DFT results

crystal & space group & case & theory & remark & result & experimental value \\
\hline
YScC & P2/m & [010] axis strained uniaxially by +1.6% & HISS+SOC & - & electronic DOS in a window of about ±0.2 eV centered on the Fermi energy 0.299 states/eV per atom; strain energy E_s 2.821 meV per atom; applied uniaxial stress (σ > 0 for tension) 2.865 GPa & - \\
KSrSb & P4/nmm & - & r²SCAN & - & lowest photon energy hν with α ≥ 10 μm⁻¹ 2.217 eV; reflectance R at λ = 589 nm 27.60 %; real part of the complex refractive index at 589 nm 3.172; extinction coefficient k at 589 nm 0.345; real part of the complex refractive index at 193 nm 0.788; extinction coefficient k at 193 nm 0.862 & - \\
CaEuPdPtGe6 & Amm2 & - & HSE & - & electronic DOS in a window of about ±0.4 eV centered on the Fermi energy 0.287 states/eV per atom; spin polarization P close to the Fermi level 1.64 %; largest local magnetic moment (spin contribution) 6.954 Bohr magnetons; ΔH_mix relative to Eu2PdPtGe6 (Amm2) and Ca2PdPtGe6 (Amm2) 0.463 meV per atom & - \\
Ti2RuB2 & P4/mbm & - & GGA-PBEsol & doubtful & electrical resistivity at 300 K 26.4 μΩ-cm & - \\
c-BN & - & (110)-plane biaxial strain: +0.8% & GFN1-xTB (tight binding) & - & volume 6.0 Å³ per atom & unstrained BN (F-43m): volume = 5.91 Å³/atom (diffraction) \\
La2InSn & P4/mmm & lattice parameters set to La2InGa values & r²SCAN & - & electronic DOS in a window of about ±0.2 eV centered on the Fermi energy 0.959 states/eV per atom; ⟨v_F⟩ 3.525 10⁵ m/s & - \\
ScRhCuSi & F-43m & - & PET-OMAD-S (machine-learned potential) & - & min. optical phonon freq. at Γ (imag. as negative) 101.2 cm⁻¹ & - \\
Cs2CaCd2Se4 & C2/m & (010)-plane biaxial strain: -3% & r²SCAN & - & lattice constant a 16.07 Å; b lattice parameter 4.475 Å; lattice parameter c 8.203 Å; theoretical density 5.011 g/cm³; mean nearest-neighbour distance 2.883 Å; minimum first-shell coordination distance d_min of Cd 2.568 Å & - \\
K2NaLuF6 & I4/m & - & AM05 & doubtful: it includes the strain energy of another functional's geometry & formation enthalpy -3.24 eV atom⁻¹ & - \\
CaLaPd2As2 & P-3m1 & [11-20] axis strained uniaxially by +2.4% & DFT-LDA & - & calculated energy gap 0.00 eV & - \\
BAl3P3Sb & P3m1 & - & GGA-PBEsol & - & volume 20.0 Å³ per atom & - \\
PdSbAs & Pmn2_1 & (001)-plane biaxial strain: +0.8% & GGA-PBEsol & - & electronic DOS in a window of about ±0.2 eV centered on the Fermi energy 0.405 states/eV per atom; strain energy E_s 1.574 meV per atom; half-trace of the in-plane stress tensor (compression negative) 1.522 GPa & - \\